{"formula": "Mg4In3Ga2", "case": "(110) slab, ≈8-Å-thick layer, indices in the ordered crystal's lattice basis", "xc": "r²SCAN", "vacuum work function [eV]": 3.99}
{"formula": "ZrTa2Ir9", "sg": "P4/mmm", "case": "neutral Ir vacancy (site 4 of 4), 24-atom cell, from the pure elements", "xc": "PET-OMat-S (machine-learned potential)", "formation energy E_f [eV]": 2.71}
{"formula": "ZrPdSb", "sg": "Pnma", "case": "neutral Zr_Pd defect, pure-element reservoirs, 24-atom supercell", "xc": "r²SCAN", "formation energy E_f [eV]": 1.22}
{"formula": "Mg6La2Si3", "sg": "P31m", "case": "Hf substituting for La, 1 in 12", "xc": "r²SCAN", "electronic DOS in a window of about ±0.4 eV centered on the Fermi energy [states/eV per atom]": 0.216}
{"formula": "Rb2CdZn2S4", "sg": "C2/m", "case": "(010) surface, 7.7 Å film", "xc": "GAM", "E_vac − E_VBM [eV]": 4.89}
{"formula": "PtB", "case": "(100) film, about 8 Å thick", "xc": "HSE12", "vacuum work function [eV]": 5.06}
{"formula": "Ca2CdAsBi", "sg": "Cmc2_1", "case": "(010)-oriented surface, t_film = 8.1 Å", "xc": "HSE", "E_vac − E_CBM [eV]": 2.21}
{"formula": "Ag2HgSiS3Se", "sg": "Cm", "xc": "HSE", "calculated widest DOS gap near the Fermi level EF [eV]": 1.363, "calculated E_LUMO − E_HOMO [eV]": 1.363}
{"formula": "Ni2PtF8", "sg": "C2/m", "case": "(001)-oriented surface, t_film = 4.2 Å", "xc": "PBEsol+SOC", "remark": "not the ground state; doubtful: it includes the strain energy of another functional's geometry", "surface energy σ [J/m²]": 0.15}
{"formula": "Mn2FePtNi2", "sg": "P4mm", "case": "(110)-oriented surface, t_film = 7.7 Å", "xc": "EV93", "magnetic moment [μB/atom]": 2.10}
{"formula": "NaYTl2Cl6", "sg": "R-3", "case": "(11-20) surface, 15.0 Å film", "xc": "r²SCAN", "E_vac − E_VBM [eV]": 7.14}
{"formula": "PdAu3", "sg": "Pmm2", "case": "neutral Pd_Au defect (site 2 of 3), Au-rich limit, 32-atom supercell", "xc": "r2SCAN+D3(BJ)", "formation energy E_f [eV]": 0.18}
{"formula": "Ba3GeO", "sg": "Pnma", "case": "(100)-oriented surface, t_film = 15.1 Å", "experiment": "Ba3GeO (Pnma): optical gap = 0.58 eV (at an unstated temperature, by diffuse reflectance, on a polycrystal)", "xc": "sX-LDA", "remark": "doubtful: the gap is so narrow that the bands may be crossed or inverted", "calculated minimum vertical band gap [eV]": 0.107}
{"formula": "Al2Te3", "sg": "Cc", "case": "(010)-oriented surface, t_film = 6.3 Å", "xc": "sX-LDA", "E_vac − E_CBM [eV]": 4.30}
{"formula": "Cu3Au-type Pt3Sn", "case": "Cu_Pt defect, 1 out of 24", "xc": "GGA-PBEsol", "electronic DOS in a window of about ±0.4 eV centered on the Fermi energy [states/eV per atom]": 0.291}
{"formula": "Cs2MoCl4I2", "sg": "I4/mmm", "case": "neutral V_Cs defect, pure-element reservoirs, 36-atom supercell", "xc": "PET-OMat-S (machine-learned potential)", "formation energy E_f [eV]": 3.65}
{"formula": "ScZrRuFe", "sg": "F-43m", "case": "(110)-oriented surface, t_film = 4.5 Å", "xc": "GGA-PBEsol", "vacuum work function [eV]": 3.68}
{"formula": "Ag4Cu3Al", "sg": "R3m", "case": "(11-20)-oriented surface, t_film = 4.2 Å", "xc": "HSE", "calculated band gap Eg [eV]": 0.00}
{"formula": "Ag3Al", "case": "(11-20) slab, approximately 9 Å thick, with Au on the outermost Ag sites", "xc": "HSE12s", "calculated band gap Eg [eV]": 0.00}
{"formula": "D022 NbPd3", "sg": "I4/mmm", "case": "Pb_Nb defect, 1 out of 9", "xc": "rev-vdW-DF2", "remark": "doubtful: it includes the strain energy of another functional's geometry", "energy of substitution [eV]": 1.47}
{"formula": "Ti3Mo2Zn", "case": "(101) slab, ≈9-Å-thick layer, film plane {310} in the underlying cubic frame, outermost Ti exchanged for Zr", "xc": "GGA-PBEsol", "vacuum work function [eV]": 3.37}
{"formula": "HfNiGa", "sg": "P-62m", "case": "(10-10)-oriented surface, t_film = 5.9 Å", "xc": "r²SCAN", "vacuum work function [eV]": 4.08}
{"formula": "Fe3Pt", "sg": "I4/mmm", "case": "(100)-oriented surface, t_film = 7.3 Å", "xc": "GGA-PBEsol", "mean nearest-neighbour (NN) spacing [Å]": 2.502, "height difference between the highest and lowest nuclei in the film [Å]": 5.595, "shortest interatomic distance d_min [Å]": 2.465}
{"formula": "Ca2HfIr3", "sg": "P6_3/mmc", "case": "neutral V_Hf defect, periodic cell with 36 atoms", "xc": "GGA-PBEsol", "electronic DOS in a window of about ±0.4 eV centered on the Fermi energy [states/eV per atom]": 0.694}
{"formula": "FeCoNi3", "sg": "I4mm", "case": "(110) surface, 6.9 Å film", "xc": "TM", "remark": "doubtful: it includes the strain energy of another functional's geometry", "surface energy σ [J/m²]": 2.93}
{"formula": "SrHN", "sg": "I4mm", "xc": "GGA-PBEsol", "c13 [GPa]": 25.37, "c33 [GPa]": 134.9, "c44 [GPa]": 8.34, "ν_VRH": 0.322}
{"formula": "La2Os4GaCu3C2", "sg": "I4mm", "xc": "GGA-PBEsol", "B0 [GPa]": 193}
{"formula": "ordered Hg0.4Zn0.6Te", "sg": "R3m", "xc": "Stillinger-Weber (force field)", "volume [A^3/atom]": 30.4}
{"formula": "CaSnO3", "sg": "R-3", "case": "(10-11) surface, 4.5 Å film", "xc": "GGA-PBEsol", "E_vac − E_CBM [eV]": 2.26}
{"formula": "Pt3SeTe5", "sg": "P31m", "xc": "GGA-PBEsol", "electronic DOS in a window of about ±0.4 eV centered on the Fermi energy [states/eV per atom]": 0.385}
{"formula": "YPtAs", "sg": "P6_3/mmc", "case": "Hf_Y defect (site 1 of 2), 1 out of 12", "xc": "HSE", "electronic DOS in a window of about ±0.4 eV centered on the Fermi energy [states/eV per atom]": 0.215}
{"formula": "Ga5AlAs2Sb4", "sg": "Pmm2", "case": "neutral Cu_i defect, pure-element reservoirs, 24-atom supercell", "xc": "GAM", "remark": "doubtful", "formation energy E_f [eV]": 1.20}